Simulation summary

LiRhAl2 (space group Fm-3m, No. 225), cadmium incorporated on the aluminum sublattice, substituted fraction x = 1/16
functional: BLYP
D(E) averaged from about 0.4 eV below to about 0.4 eV above E_F: 0.371 states/eV per atom

ScCd3 (space group P63/mmc), (0001) surface, 4.8 Å film
functional: rev-vdW-DF2
D(E) averaged from about 0.2 eV below to about 0.2 eV above E_F: 1.259 states/eV per atom

rock-salt LiBr (space group Fm-3m)
functional: DFT (PBE)
computed widest gap in the density of states around E_F: 4.910 eV
computed gap between the highest occupied and lowest unoccupied levels: 4.910 eV
experiment: band gap = 7.95 eV (NaCl structure)

CrB-type SrSi (space group Cmcm)
functional: DFT (PBE)
average volume per atom: 27.8 Å³ per atom
experiment: volume = 27.64 Å³/atom (diffraction)

AlIn3N4 (space group P-43m)
functional: DFT-LDA
bulk elastic modulus: 158 GPa

ZrO2 (space group P42/nmc, No. 137)
functional: HSE06@PBE
computed band gap: 6.08 eV
experiment: band gap = 5.8 eV (tetragonal)

RhCo (space group P63/mmc)
functional: DFT (PBEsol)
D(E) averaged from about 0.2 eV below to about 0.2 eV above E_F: 1.496 states/eV per atom
mean magnitude of the group velocity on the Fermi surface: 2.973 10⁵ m/s
DOS spin polarization near E_F: -11.45 %
polycrystalline shear modulus in the Voigt-Reuss-Hill approximation: 117.1 GPa
Young's modulus (Voigt–Reuss–Hill average): 299.9 GPa
single-crystal elastic constant C11: 427.8 GPa

YSc4N5(100) surface (space group C2/m, No. 12), film 9.4 angstroms in thickness
functional: PET-OMat-S+D3(BJ) (machine-learned potential)
γ_surf: 3.30 J/m^2

PbCdSSe (space group R3m, No. 160), neutral sulfur-on-selenium antisite, 28-atom simulation cell, with respect to the elemental phases
functional: optB88-vdW
remark: doubtful: it includes the strain energy of another functional's geometry
formation enthalpy: -0.33 eV

GeSi4 (space group C2/m), (100) surface, 11.3 Å film, hydrogen-capped
functional: DFT (PBE)
z_max − z_min of the non-H nuclei in the slab: 10.18 Å
d_min (non-H atoms only): 2.350 Å

MnTe2, (001) thin film, around 8 angstroms thick, outermost manganese swapped out for titanium
functional: DFT (PBE)
mean nearest-neighbor separation: 2.686 Å
height difference Δz between the highest and lowest atoms: 5.831 Å
distance from a substituted site to the nearest host atom in the film: 2.648 Å

ordered ZnTe0.5Se0.5 (space group Cm, No. 8)
functional: DFT (PBEsol)
average electron effective mass: 0.09 mₑ

TaSbO4F2 (space group I-42m, No. 121)
functional: SevenNet-0 (machine-learned potential)
average volume per atom: 15.1 Å³ per atom

BeCo2Si(110) surface (space group Fm-3m, No. 225), film 5.6 angstroms in thickness
functional: DFT (PBEsol)
electron work function: 5.13 eV

HfWO5 (space group Pmma, No. 51)
functional: PET-OMat-S (machine-learned potential)
average volume per atom: 13.0 Å³ per atom

MoFeP (space group Pnma), (010) surface, 5.5 Å film
functional: DFT (PBEsol)
remark: doubtful
mean nearest-neighbor separation: 2.269 Å
geometric slab thickness excluding atomic radii: 3.989 Å
shortest interatomic distance: 2.172 Å

omega-phase Ti(11-20) surface, film 6.8 angstroms in thickness
functional: spline MEAM (force field)
γ_surf: 1.59 J/m^2
experiment: Ti (P63/mmc): mean surface energy = 1.7 J/m²

6H-SiC (space group P63mc), neutral C vacancy (site 3 of 3), 48-atom cell
functional: DFT-LDA
computed widest gap in the density of states around E_F: 0.604 eV
computed gap between the highest occupied and lowest unoccupied levels: 0.126 eV
experiment: undoped SiC (6H, P63mc): band gap = 3.03 eV (300 K)

MnP-type PdGe (space group Pnma, No. 62)
functional: AM05
remark: doubtful: it includes the strain energy of another functional's geometry
formation energy: -0.46 eV/atom

α-LiAlO2(11-20) surface, film 4.2 angstroms in thickness
functional: DFT (PBEsol)
mean nearest-neighbor separation: 1.855 Å
geometric slab thickness excluding atomic radii: 2.808 Å
shortest interatomic distance: 1.752 Å

Ga3Al2Sb5 (space group Imm2)
functional: PET-OMat-S (machine-learned potential)
average volume per atom: 30.1 Å³ per atom

CaN2 (space group I4/mmm, No. 139), neutral interstitial hydrogen atom, 24-atom simulation cell, N-rich chemical potentials
functional: r2SCAN+D3(BJ)
remark: doubtful: it includes the strain energy of another functional's geometry
formation enthalpy: 0.77 eV

B33 ZrNi(110) surface (space group Cmcm, No. 63), film 9.4 angstroms in thickness
functional: PW91
γ_surf: 2.15 J/m^2

Zr4Al2SbP (space group Pm, No. 6)
functional: DFT (PBE)
average volume per atom: 19.8 Å³ per atom